DFT results

HLE17 gives BaCd2 (space group Imma, #74) a DOS near E_F (about ±0.4 eV) of 0.845 states/eV per atom.
GGA-PBEsol gives CsRbLi2Te2 (space group P4mm, #99) a B_0 of 18 GPa.
GGA-PBEsol predicts that Cr3AgSe8 (space group C2/m, #12) has a formation energy per atom of -0.1 eV/atom.
SCAN+rVV10 predicts that Ba2CuO3 (space group Immm, #71) (under uniaxial strain of +2.4% in the [010] direction, other dimensions fixed) has a theoretical bandgap of 0.0 eV.
PBEsol+U predicts that Mg3ZnCd2S4Se2 (space group P1, #1) has an electron band mass of 0.19 mₑ.
r²SCAN gives RuPt6Ni (space group P4/mmm, #123) (constrained to the RuIr6Ni lattice) an average distance from each atom to its closest neighbor of 2.675 Å and a mean distance between the platinum site and the 12 closest atoms of 2.688 Å.
r²SCAN predicts that Nb8Mo6FeNi (space group Fmmm, #69) (at 6 gigapascals) has a unit-cell parameter a of 6.363 Å, a lattice parameter b of 8.906 Å, a lattice constant c of 17.75 Å, a ρ of 9.469 g cm⁻³, an average distance from each atom to its closest neighbor of 2.689 Å and a minimum first-shell distance around Ni of 2.696 Å.
TASK gives Ba2GaNbO6 (space group P4/mmm) (remark: doubtful) a hole eff. mass (directional harmonic avg.) of 1.508 mₑ.
r²SCAN predicts that MoCo7 (space group P-6m2, #187) (remark: doubtful) has a B_0 of 206 GPa.
r²SCAN predicts that Ba4Ni (space group Fdd2) has a unit-cell parameter a of 14.90 Å, a lattice parameter b of 15.23 Å, a lattice constant c of 9.134 Å, a ρ of 3.897 g cm⁻³ and an average distance from each atom to its closest neighbor of 3.065 Å.
DFT-LDA gives CsGeN (space group P4/nmm, #129) a formation energy per atom of 0.0 eV/atom.
PET-MAD-S 1.6 (machine-learned potential) gives Zr4Pt2NiPd (space group Pm, #6) (ε_biax = +1.6% in the (001) plane) a mean atomic volume of 19 A^3/atom.
GGA-PBEsol gives Sc3Ni2Cu (space group P-3m1, #164) a DOS near E_F (about ±0.4 eV) of 0.714 states/eV per atom, a G_Hill of 45.69 GPa, an aggregate Young's modulus Y (VRH) of 120.7 GPa, a C11 of 175.5 GPa, a C12 of 83.21 GPa and a C13 of 77.79 GPa.
HSE03 gives C10Cl4N4S4 (space group P21/c) a theoretical bandgap of 2.2 eV.
GGA-PBEsol predicts that TbPtAs (space group F-43m, #216) has a DOS near E_F (about ±0.4 eV) of 2.096 states/eV per atom, a spin polarization ratio near the Fermi energy of -97.06 % and a largest local magnetic moment (spin contribution) of 5.826 μ_B.
HSE predicts that TaPt (space group Pm-3m, #221) has a DOS near E_F (about ±0.2 eV) of 1.046 states/eV per atom and a mean Fermi speed of 5.498 10⁵ m/s.
HSEsol gives ordered Al1.5Ga0.5Se3 (space group Cm, #8) (ε_biax = +3% in the (001) plane) a theoretical minimum vertical band gap of 2.967 eV.
GAM predicts that Hf2Nb2C3 (space group C2/m) (remark: doubtful: it includes the strain energy of another functional's geometry) has a formation energy per atom of -0.3 eV/atom.
QSGW predicts that cotunnite HfO2 (space group Pnma, #62) (+2% uniaxial deformation along [010]) has a theoretical minimum vertical band gap of 5.964 eV and a median photon energy hν for optical transitions of 11.36 eV. Experimentally, unstrained HfO2 (monoclinic, P21/c) has a smallest direct gap of 5.61 eV (powder, 300 K, diffuse reflectance).
r2SCAN+rVV10 gives C2Cl2FNS (space group P212121) (+2.4% biaxial strain in the (001) plane) a strain energy E_s of 0.884 meV atom⁻¹ and a mean in-plane stress σ_∥ (positive = tensile) of 0.287 GPa.
r²SCAN gives WSe2 (space group P-6m2, #187) (applied [11-20]–[1-100] shear of +5.4%) (remark: doubtful) an electron band mass of 0.56 mₑ.
HSE predicts that Sr4TaSbN2O6 (space group Amm2, #38) has a theoretical minimum vertical band gap of 4.044 eV and a median photon energy hν for optical transitions of 9.866 eV.
HSE predicts that FeNiCu2 (space group I-4m2, #119) has a net magnetization of 1.0 μB/atom.
r²SCAN predicts that MgSn3C4N8 (space group R-3m, #166) has a C13 of 59.45 GPa, a C33 of 191.0 GPa, a C44 of 19.10 GPa, an isotropic Poisson ratio (VRH) of 0.346, a longitudinal wave speed c_L in a polycrystal of 5.221 km s⁻¹ and a transverse sound velocity v_t of the polycrystalline aggregate of 2.534 km s⁻¹.